First-principles data

Q: What does DFT (PBEsol) give for ordered AlP0.5As0.5 (P-4m2) (in the unit cell of Ga2PAs)?
A: The calculated band gap is 1.08 eV.

Q: What does DFT (PBEsol) give for GeSiO4 (Cmmm) (+2.4% uniaxial strain along [001])?
A: The min. optical phonon freq. at Γ (imag. as negative) is 190.3 cm^-1 and the orientationally averaged electronic relative permittivity εr,∞ is 3.960.

Q: What does DFT (PBE) give for In1 O2 Ta1 (P-6m2)?
A: The in-plane ρ0 × λ (⊥ c) is 10.99 10⁻¹⁶ Ω m², the ρλ along the c-axis is 130.4 10⁻¹⁶ Ω m², the polycrystalline Poisson's ratio ν (Hill average) is 0.266, the polycrystalline P-wave velocity is 4.229 km/s, the shear sound speed (polycrystalline) is 2.389 km/s and the θD from elastic constants is 325.4 K.

Q: What does SevenNet-l3i5 (machine-learned potential) give for HfZrN2 (P4/mmm) (+3% biaxial strain in the (001) plane, other dimensions held)?
A: The strain energy per atom is 37.94 meV per atom and the average in-plane stress (σxx + σyy)/2 (tensile > 0) is 15.52 GPa.

Q: What does DFT (PBE) give for Mg4GeSiO8 (P3m1) (-1.5% biaxial strain in the (0001) plane)?
A: The εzz (z normal to the (0001) plane) is 0.548 %.

Task: estimate the DFT (PBEsol) result for wurtzite aluminum antimonide (P63mc) ((0001) in-plane biaxial strain of -4.5%, no out-of-plane cell relaxation).
Answer: total (electronic + ionic) dielectric constant 12.4
When unstrained AlSb (F-43m) is measured, the static permittivity is 11 (300 K).

Task: estimate the DFT (PBE) result for Cd1 Hf2 Mg1 O6 (R3) (+3.38% shear deformation between [0001] and [11-20]).
Answer: strain energy per atom 1.953 meV per atom and shearing stress (τ) 1.441 GPa

Q: What does DFT-LDA give for Cd2 Hg2 S3 Se1 (P3m1)?
A: The atomic volume is 25.4 Å^3/atom.

Task: estimate the DFT-LDA result for BaZrGe2 (Pmn21) (+1% uniaxial strain along [010]).
Answer: atomic volume 23.2 Å^3/atom

Q: What does r2SCAN meta-GGA give for Ge2 Si8 Ta2 W3 (Fmm2) ((001) plane strained biaxially by +3%)?
A: The DOS near EF (about ±0.4 eV) is 0.243 states/eV per atom, the strain energy per atom is 34.22 meV per atom and the average in-plane stress (σxx + σyy)/2 (tensile > 0) is 12.24 GPa.

Q: What does DFT (PBE) give for Cr1 Li1 S1 Se1 (R3m)?
A: The calculated band gap is 0.90 eV.

Task: estimate the rSCAN result for Nb1 O1 Te1 (Pmn21) (at p = 5 GPa).
Answer: DOS near EF (about ±0.2 eV) 0.583 states/eV per atom

Q: What does rev-vdW-DF2 give for Bi1 Ge1 Sb1 Te4 (R3m) ((0001) plane strained biaxially by -1%)?
A: The unit-cell parameter a is 4.271 angstrom, the unit-cell edge length c is 42.02 angstrom, the crystal density is 6.856 g/cm^3, the mean NN distance is 3.000 angstrom, the shortest bond length from Sb to its first coordination sphere is 3.024 angstrom and the first-shell Sb bond distance (max.) is 3.156 angstrom.

Task: estimate the rev-vdW-DF2 result for Hg2 Pb2 S3 Se1 (P3m1) (remark: doubtful: it includes the strain energy of another functional's geometry).
Answer: E_form -0.29 eV/atom

Task: estimate the DFT-LDA result for Bi1 Sb3 Se6 (R3m) ((0001) plane strained biaxially by -3%).
Answer: strain energy per atom 15.63 meV per atom and average in-plane stress (σxx + σyy)/2 (tensile > 0) -3.287 GPa

Q: What does PET-OMat-S (machine-learned potential) give for silicon carbide (P3m1) (uniaxial strain ∥ [0001]: +1%)?
A: The atomic volume is 10.6 Å^3/atom.
Experimentally, unstrained SiC (24-layer polytype, R3m) has a volume of 10.37 Å³/atom (diffraction).

Task: estimate the DFT (PBEsol) result for Nb3 Se4 (P63/m).
Answer: stiffness matrix element C33 178.3 GPa, stiffness matrix element C44 68.66 GPa, polycrystalline Poisson's ratio ν (Hill average) 0.253, polycrystalline P-wave velocity 4.781 km/s, shear sound speed (polycrystalline) 2.749 km/s and θD from elastic constants 328.5 K

Task: estimate the r2SCAN meta-GGA result for Ba2LaNbO6 (C2/m).
Answer: unit-cell parameter a 10.53 angstrom, lattice constant b 6.089 angstrom, unit-cell edge length c 6.168 angstrom, crystal density 6.191 g/cm^3, mean NN distance 2.181 angstrom and lattice parameter β (conventional cell) 125.1 degrees

Q: What does PBE+D3(BJ) give for ordered W0.75Mo0.25S2 (P-6m2)?
A: The atomic volume is 17.4 Å^3/atom.

Q: What does PBE+D3(BJ) give for ordered GaTe0.5Se0.5 (P-3m1) (uniaxial strain ∥ [1-100]: +0.75%)?
A: The unit-cell parameter a is 3.954 angstrom, the unit-cell edge length c is 16.23 angstrom, the crystal density is 5.253 g/cm^3, the mean NN distance is 2.518 angstrom, the shortest bond length from Se to its first coordination sphere is 2.528 angstrom and the first-shell Se bond distance (max.) is 2.536 angstrom.

Q: What does optB88-vdW give for InBi (F-43m) (-2.4% biaxial strain in the (110) plane, other dimensions held) (remark: doubtful)?
A: The DOS near EF (about ±0.2 eV) is 0.103 states/eV per atom.

Q: What does r2SCAN+D3(BJ) give for antifluorite Rb2Se (Fm-3m)?
A: The atomic volume is 42.4 Å^3/atom.
As measured, it has a volume of 42.97 Å³/atom (diffraction).

Q: What does EAM (force field) give for Al1 Cu2 Pt1 (R-3m) (remark: without LO-TO splitting)?
A: The maximum zone-center phonon frequency (no LO-TO splitting) is 295 cm^-1.

Q: What does PW91 give for an ultrathin sheet of As1 In1 S1 Te2 (in the unit cell of InSbSTe2) (remark: doubtful)?
A: The ionisation energy is 6.15 eV.